DFT results

tetragonal CaCdO2 (space group P4/mmm) / RPBE / volume: 15.5 Å³ per atom
cubic Sc3AlSi (space group Pm-3m) / PET-OMat-S (machine-learned potential) / volume: 24.7 Å³ per atom
rhombohedral Ga5AlN6 (space group R3), biaxially strained by -2.4% in the (0001) plane / GFN1-xTB (tight binding) / volume: 12.4 Å³ per atom
brownmillerite barium indate / PET-MAD-S 1.6 (machine-learned potential) / volume: 17.0 Å³ per atom [experiment: volume = 16.97 Å³/atom (diffraction)]
orthorhombic Na4SbTaAs4 (space group I222) / PET-MAD-S 1.6 (machine-learned potential) / volume: 28.1 Å³ per atom
hexagonal FeCo2Pd (space group P-6m2) / PET-OMat-S (machine-learned potential) / volume: 12.3 Å³ per atom
rhombohedral CoNiSi4 (space group R-3m), uniaxially strained by -1.5% along [0001] / DFT (LDA) / volume: 12.2 Å³ per atom
monoclinic CdZnP2S6 (space group C2), biaxially strained by -2% in the (001) plane / PET-OMat-S+D3(BJ) (machine-learned potential) / volume: 20.0 Å³ per atom
Sb (space group Pm-3m), started as Pm-3m / r²SCAN+D4 / volume: 29.0 Å³ per atom [experiment: volume = 31.55 Å³/atom (diffraction)]
Ga2InAsSb2 (space group Imm2) / DFT-r2SCAN / volume: 28.7 Å³ per atom
rhombohedral Ta3Mo3Co7 (space group R3m) / DFT (LDA) / volume: 12.4 Å³ per atom
hexagonal SrCaMg4 (space group P63mc), biaxially strained by -1.5% in the (0001) plane / DFT-PBEsol / volume: 28.4 Å³ per atom
orthorhombic HfSn2SiO8 (space group Pmmm) / SevenNet-l3i5 (machine-learned potential) / volume: 11.6 Å³ per atom
orthorhombic Sr2Zr2OSe5 (space group Amm2), at a pressure of 4.5 GPa / DFT-PBE / volume: 24.3 Å³ per atom
tetragonal Mg2CoZnO4 (space group P4mm) / MACE-MPA-0 (machine-learned potential) (remark: not the ground state) / volume: 10.0 Å³ per atom
trigonal HfSnS2Se2 (space group P3m1), at a pressure of 2 GPa / optB88-vdW / volume: 23.7 Å³ per atom
monoclinic TiPtPd2Si4 (space group Pm), uniaxially strained by -3% along [010] / PET-OMAD-S (machine-learned potential) / volume: 14.8 Å³ per atom
tetragonal Ca2SnGeF8 (space group P4mm) / r²SCAN+rVV10 / volume: 13.7 Å³ per atom
orthorhombic InGaAsSb (space group P2221) / PET-OMat-S (machine-learned potential) / volume: 29.8 Å³ per atom
rhombohedral Al2NP (space group R3m), biaxially strained by +3% in the (0001) plane / DFT-PBEsol / volume: 15.6 Å³ per atom
klockmannite copper monoselenide (space group P63/mmc), biaxially strained by -1.6% in the (0001) plane / PET-OMat-S (machine-learned potential) / volume: 19.9 Å³ per atom [experiment: unstrained CuSe (P63/mmc): volume = 19.31 Å³/atom (diffraction)]
Ni2CuZn3 (space group P4/mmm), -1% biaxial strain in the (110) plane / RPBE / volume: 12.7 Å³ per atom
orthorhombic TiMoNi2Si2 (space group Pmc21) / DFT-PBE / volume: 13.0 Å³ per atom
GeC (space group P63/mmc) / PET-OMat-S+D3(BJ) (machine-learned potential) / volume: 18.3 Å³ per atom